DFT results

## Cu3 Sn1 (space group I4/mmm)
LDA results
V/N: 13.4 Å3/atom
experiment: Cu3 Sn1 (Cmcm): volume = 14.29 Å³/atom (293 K, diffraction)